Computed values

- NbW [Cmmm]: PET-OMat-S (machine-learned potential) volume per atom 17.1 Å^3/atom
- NbTi<sub>3</sub>O<sub>8</sub> [Immm]: PET-OMat-S (machine-learned potential) volume per atom 11.1 Å^3/atom
- PbSbO<sub>3</sub> [Pm-3m]: DFT (LDA) volume per atom 14.5 Å^3/atom
- Mn<sub>3</sub>RhN [Pm-3m]: SevenNet-0 (machine-learned potential) volume per atom 11.8 Å^3/atom
- Hf<sub>3</sub>NbO<sub>8</sub> [I-42m], -0.5% uniaxial deformation along [001]: DFT-PBE volume per atom 11.2 Å^3/atom
- Cu3BiPAs2 [P-6m2]: DFT-r2SCAN volume per atom 24.5 Å^3/atom
- In2Ga3Sb5 [R3m]: DFT-PBE volume per atom 33.1 Å^3/atom
- zinc-blende GeC [F-43m], +2% (001) biaxial strain: GFN1-xTB (tight binding) volume per atom 12.7 Å^3/atom
- Rb<sub>2</sub>TeCl<sub>3</sub>Br<sub>3</sub> [R3m], +3% uniaxial deformation along [11-20]: MACE-MPA-0 (machine-learned potential) volume per atom 36.9 Å^3/atom
- BaFe<sub>2</sub>ZrO<sub>6</sub> [P4/mmm]: rSCAN volume per atom 11.3 Å^3/atom
- CoPdGeSi [Pmn2<sub>1</sub>]: DFT-PBEsol volume per atom 13.6 Å^3/atom
- NbMo<sub>3</sub> [P2/m]: DFT-PBEsol volume per atom 15.8 Å^3/atom
- ordered PtGe<sub>0.125</sub>Si<sub>0.875</sub> [Pm], -3% uniaxial deformation along [001]: SevenNet-l3i5 (machine-learned potential) volume per atom 15.5 Å^3/atom
- HfMoO5 [C2], at 2 GPa: PET-MAD-S 1.6 (machine-learned potential) volume per atom 12.1 Å^3/atom
- KZnAs [P6<sub>3</sub>/mmc]: DFT (LDA) volume per atom 24.2 Å^3/atom [observed: volume 26.43 Å³/atom (diffraction)]
- TaCuAl [Amm2], under 2 GPa pressure: PET-OMAD-S (machine-learned potential) volume per atom 14.0 Å^3/atom
- zinc-blende TiC: optB88-vdW volume per atom 13.2 Å^3/atom [observed: TiC (Fm-3m): volume 10.13 Å³/atom (diffraction)]
- cubic VC: SCAN volume per atom 8.9 Å^3/atom [observed: volume 9.14 Å³/atom (diffraction)]
- NaCl-type YSb: PW91 volume per atom 29.8 Å^3/atom [observed: volume 29.28 Å³/atom (diffraction)]
- HfSSe [P3m1], -1.5% (0001) biaxial strain: DFT (LDA) volume per atom 21.5 Å^3/atom
- CuMnO2 [P-1], +2.4% biaxial strain in the (100) plane: vdW-DF-cx volume per atom 11.4 Å^3/atom [observed: unstrained CuMnO2 (C2/m): volume 11.38 Å³/atom (diffraction)]
- 1T-NiTe<sub>2</sub> [P-3m1]: DFT (LDA) volume per atom 21.4 Å^3/atom [observed: volume 22.94 Å³/atom (diffraction)]
- ordered W<sub>0.5</sub>Mo<sub>0.5</sub>S<sub>0.5</sub>Se<sub>1.5</sub> [P3m1], -0.8% uniaxial deformation along [11-20]: PBE+D3(BJ) volume per atom 19.1 Å^3/atom
- SnSi4C5 [P3m1], +1.5% biaxial strain in the (11-20) plane: MACE-MPA-0+D3(BJ) (machine-learned potential) volume per atom 11.7 Å^3/atom
- ordered Hf<sub>0.75</sub>Zr<sub>0.25</sub>S<sub>1.25</sub>Se<sub>0.75</sub> [Pm], +4.5% uniaxial deformation along [100]: DFT (LDA) volume per atom 22.0 Å^3/atom
- PbPdO<sub>2</sub> [Imma]: MACE-MPA-0 (machine-learned potential) volume per atom 16.1 Å^3/atom [observed: volume 15.05 Å³/atom (diffraction)]
- CoAl [C2/m], -1% (010) biaxial strain: DFT-PBE volume per atom 12.0 Å^3/atom
- SO<sub>3</sub> [R-3c]: CHGNet 0.3.0 (machine-learned potential) volume per atom 8.1 Å^3/atom [observed: SO3 (Pna21): volume 14.49 Å³/atom (diffraction)]
- PtPdNi2Ge4 [Pm]: MACE-MPA-0 (machine-learned potential) volume per atom 15.3 Å^3/atom
- MnTe [P63/mmc]: DFT-PBEsol volume per atom 21.5 Å^3/atom [observed: volume 25.25 Å³/atom (diffraction)]
- Si3Sb4 [P63]: DFT-PBEsol volume per atom 31.4 Å^3/atom
- TaNb<sub>2</sub>N<sub>3</sub> [Cm], +1.5% uniaxial deformation along [010]: PET-MAD-S 1.6 (machine-learned potential) volume per atom 11.0 Å^3/atom